First-principles data

Compound & Space group & Functional & Bulk modulus [GPa] & experiment \\
\hline
triple perovskite NaBa3Ir2O9 & P6_3/mmc & r²SCAN & 91 & - \\
2H-MoTe2 & P63/mmc & r2SCAN+rVV10 & 40 & bulk modulus = 39.4 GPa (by x-ray diffraction under pressure, on a powder) \\
Nb3GeN & Cmcm & r²SCAN & 225 & - \\
BaYF5 & C2/c & r²SCAN & 78 & - \\
Hf7Zr8WO32 & I-42m & r²SCAN & 189 & - \\
NaLiZnO2 & C2/m & r²SCAN & 59 & - \\
UZr2N3 & C2/m & r²SCAN & 228 & - \\
SrAg2BiSb & P4/nmm & r2SCAN+rVV10 & 58 & - \\
Tl2Cu2Hf3Se8 & C2/m & r2SCAN+rVV10 & 39 & - \\
BaAuGa & P6_3/mmc & LDA & 54 & - \\
MgTi3N & Pm-3m & r²SCAN & 149 & - \\
CuNbO3 & C2/m & r²SCAN & 52 & - \\